## rhombohedral Se1 Te2 (space group R3m, #160)
DFT-HSE06 results
optical dielectric constant: 22.3
optical index n: 4.72
birefringence: 1.728
sub-bandgap reflectance: 0.423
electronic dipole polarizability: 19.4 Å³ per formula unit

## orthorhombic Ag1 K2 P1 (space group Cmcm, #63)
DFT-HSE06 results
optical dielectric constant: 5.65
optical index n: 2.38
birefringence: 0.509
sub-bandgap reflectance: 0.166
electronic dipole polarizability: 15.9 Å³ per formula unit

## monoclinic Ge1 K3 Se3 (space group C2/m, #12)
DFT-HSE06 results
optical dielectric constant: 4.02
optical index n: 2.01
birefringence: 0.031
sub-bandgap reflectance: 0.112
electronic dipole polarizability: 25.8 Å³ per formula unit

## orthorhombic Al1 Ca1 In1 S4 (space group Cmcm, #63)
DFT-HSE06 results
optical dielectric constant: 4.53
optical index n: 2.13
birefringence: 0.134
sub-bandgap reflectance: 0.130
electronic dipole polarizability: 21.9 Å³ per formula unit

## RbDy2CuSe4 (space group Cmcm)
DFT-HSE06 results
optical dielectric constant: 6.15
optical index n: 2.48
birefringence: 0.164
sub-bandgap reflectance: 0.181
electronic dipole polarizability: 31.0 Å³ per formula unit

## PbZrO3 (space group R-3)
DFT-HSE06 results
optical dielectric constant: 4.54
optical index n: 2.13
birefringence: 0.103
sub-bandgap reflectance: 0.131
electronic dipole polarizability: 10.6 Å³ per formula unit
measured: PbZrO3 (Pbam): electronic permittivity = 4.8, refractive index = 2.2 (at 589 nm, greatest principal value)

## monoclinic In1 N3 O9 (space group Cc, #9)
DFT-HSE06 results
optical dielectric constant: 2.26
optical index n: 1.50
birefringence: 0.038
sub-bandgap reflectance: 0.040
electronic dipole polarizability: 13.8 Å³ per formula unit

## orthorhombic Co1 K2 Se2 (space group Ibam, #72)
r2SCAN+rVV10 and HSE06 results
optical dielectric constant: 4.09
ε_ionic: 2.87
optical index n: 2.02
birefringence: 0.260
sub-bandgap reflectance: 0.114
electronic dipole polarizability: 17.1 Å³ per formula unit

## triclinic Cs2 N4 Ni1 O12 (space group P1̄, #2)
r2SCAN+U and HSE06 results
optical dielectric constant: 2.30
ε_ionic: 2.57
optical index n: 1.52
birefringence: 0.056
sub-bandgap reflectance: 0.042
electronic dipole polarizability: 21.9 Å³ per formula unit

## trigonal Mg5 Sb4 Sr1 (space group P3̄m1, #164)
r2SCAN and r2SCAN+rVV10 results
optical dielectric constant: 9.72
ε_ionic: 10.1
optical index n: 3.12
birefringence: 0.075
sub-bandgap reflectance: 0.265
electronic dipole polarizability: 49.6 Å³ per formula unit

## tetragonal Ag1 B1 O8 S2 (space group P4/ncc, #130)
DFT-HSE06 results
optical dielectric constant: 2.69
optical index n: 1.64
birefringence: 0.001
sub-bandgap reflectance: 0.059
electronic dipole polarizability: 11.8 Å³ per formula unit

## monoclinic Co1 Cu1 O6 Te1 (space group Pc, #7)
r2SCAN+U and HSE06 results
optical dielectric constant: 6.96
ε_ionic: 5.74
optical index n: 2.64
birefringence: 0.232
sub-bandgap reflectance: 0.203
electronic dipole polarizability: 14.3 Å³ per formula unit

## trigonal Na3 O5 Os1 (space group P3₁21, #152)
DFT-HSE06 results
optical dielectric constant: 3.16
optical index n: 1.78
birefringence: 0.011
sub-bandgap reflectance: 0.079
electronic dipole polarizability: 11.7 Å³ per formula unit

## monoclinic K2 Mo1 O4 (space group C2/m, #12)
DFT-HSE06 results
optical dielectric constant: 2.54
optical index n: 1.59
birefringence: 0.010
sub-bandgap reflectance: 0.052
electronic dipole polarizability: 10.3 Å³ per formula unit

## trigonal Ba1 Ga1 Sb1 (space group P3m1, #156)
DFT-HSE06 results
optical dielectric constant: 18.9
optical index n: 4.35
birefringence: 0.955
sub-bandgap reflectance: 0.392
electronic dipole polarizability: 19.5 Å³ per formula unit

## Ag2MnF6 (space group P42/mnm)
DFT-HSE06 results
optical dielectric constant: 3.21
optical index n: 1.79
birefringence: 0.059
sub-bandgap reflectance: 0.080
electronic dipole polarizability: 13.3 Å³ per formula unit

## monoclinic Cd1 S2 Zn1 (space group Cm, #8)
DFT-r2SCAN results
optical dielectric constant: 5.50
ε_ionic: 3.48
optical index n: 2.35
birefringence: 0.022
sub-bandgap reflectance: 0.162
electronic dipole polarizability: 12.8 Å³ per formula unit

## monoclinic Hf1 Mg2 N4 Ti1 (space group P2/m, #10)
DFT-r2SCAN results
remark: has imaginary modes
optical dielectric constant: 8.73
optical index n: 2.95
birefringence: 0.598
sub-bandgap reflectance: 0.244
electronic dipole polarizability: 14.5 Å³ per formula unit
max. polar LO freq.: 693 1/cm

## tetragonal Li2 O1 (space group P4₂/mnm, #136)
DFT-r2SCAN results
optical dielectric constant: 2.81
ε_ionic: 4.30
optical index n: 1.68
birefringence: 0.126
sub-bandgap reflectance: 0.064
electronic dipole polarizability: 2.52 Å³ per formula unit
measured: Li2 O1 (Fm-3m): electronic permittivity = 2.68 (infrared reflectivity), refractive index = 1.644 (at 589.3 nm, 293 K)

## monoclinic S3 Si1 Sn1 (space group P2₁/c, #14)
r2SCAN and r2SCAN+rVV10 results
optical dielectric constant: 6.40
ε_ionic: 11.4
optical index n: 2.53
birefringence: 0.310
sub-bandgap reflectance: 0.188
electronic dipole polarizability: 18.5 Å³ per formula unit

## tetragonal B4 H20 K2 Mg1 N4 (space group I4₁/a, #88)
DFT-r2SCAN results
remark: has imaginary modes
optical dielectric constant: 2.37
optical index n: 1.54
birefringence: 0.004
sub-bandgap reflectance: 0.045
electronic dipole polarizability: 22.8 Å³ per formula unit
max. polar LO freq.: 3499 1/cm

## trigonal Mn5 O16 Pb3 V2 (space group P3̄m1, #164)
r2SCAN+U and HSE06 results
remark: has imaginary modes
optical dielectric constant: 6.03
optical index n: 2.46
birefringence: 0.146
sub-bandgap reflectance: 0.178
electronic dipole polarizability: 48.5 Å³ per formula unit
max. polar LO freq.: 948 1/cm

## triclinic Ca1 Li1 O9 P3 (space group P1̄, #2)
DFT-HSE06 results
optical dielectric constant: 2.50
optical index n: 1.58
birefringence: 0.027
sub-bandgap reflectance: 0.051
electronic dipole polarizability: 13.2 Å³ per formula unit

## tetragonal Ag1 Fe1 S2 (space group I4̄2d, #122)
r2SCAN and HSE06 results
optical dielectric constant: 8.09
ε_ionic: 3.21
optical index n: 2.84
birefringence: 0.026
sub-bandgap reflectance: 0.230
electronic dipole polarizability: 13.9 Å³ per formula unit